How well do first-principles methods describe defect chalcopyrite CdGa2S4?

Lattice constant c
- expt.: 10.074 Å (diffraction)
- expt.: 10.08 Å (defect chalcopyrite, 298 K)
- expt.: 10.19 Å (single crystal)
- calculated, revTPSS: 10.19 Å
- calculated, optB86b-vdW: 10.24 Å
- calculated, HSEsol: 10.13 Å
- calculated, BEEF-vdW: 10.4 Å
- calculated, r2SCAN+rVV10: 10.14 Å
- calculated, HSE: 10.28 Å
- calculated, B3LYP: 10.45 Å
- calculated, r²SCAN: 10.2 Å
- calculated, DFT-LDA: 10.11 Å
- calculated, r2SCAN0: 10.17 Å
- calculated, GGA-PBEsol: 10.19 Å
- calculated, optB88-vdW: 10.31 Å
- calculated, vdW-DF3-opt2: 10.24 Å
- calculated, rVV10: 10.35 Å

Electron mobility at 300 K
- expt.: 60 cm²/(V s) (thiogallate, 298 K, rough value)
- calculated, PBEsol on HSE06 bands + SOC: 247.7 cm²/(V s)

Direct gap
- expt.: 3.25 eV (smallest direct gap, thiogallate, 300 K, forbidden transition, optical)
- expt.: 3.44 eV (smallest direct gap, optical absorption)
- calculated, GGA-PBEsol: 2.16 eV
- calculated, G0W0 from r2SCAN, plus r2SCAN's shift by spin-orbit coupling, on the r2SCAN structure: 3.69 eV
- calculated, PBE+D3: 2.23 eV
- calculated, HSE: 3.30 eV
- calculated, r²SCAN: 2.72 eV
- calculated, an optimally tuned hybrid with spin-orbit coupling, on the r2SCAN structure: 3.81 eV
- calculated, revPBE+D3: 2.37 eV
- calculated, GGA-PBE: 2.09 eV
- calculated, G0W0 from HSE06, on the r2SCAN structure: 3.93 eV
- calculated, revTPSS: 2.35 eV
- calculated, PBE0: 3.95 eV
- calculated, WC: 2.17 eV
- calculated, r2SCAN0: 4.33 eV
- calculated, optB88-vdW: 2.03 eV

Lattice constant a
- expt.: 5.577 Å (thiogallate)
- expt.: 5.536 Å (defect chalcopyrite, powder, 300 K, X-ray diffraction)
- expt.: 5.576 Å (diffraction)
- expt.: 5.53 Å
- calculated, GGA-PBEsol: 5.517 Å
- calculated, GGA-PBE: 5.64 Å
- calculated, MS2: 5.592 Å
- calculated, HSE: 5.608 Å
- calculated, revPBE+D3: 5.488 Å
- calculated, BEEF-vdW: 5.674 Å
- calculated, optB88-vdW: 5.581 Å
- calculated, DFT-LDA: 5.433 Å
- calculated, RPBE: 5.749 Å
- calculated, SCAN: 5.574 Å
- calculated, PBE0: 5.604 Å
- calculated, r²SCAN: 5.599 Å
- calculated, r2SCAN-L: 5.607 Å
- calculated, vdW-DF3-opt2: 5.539 Å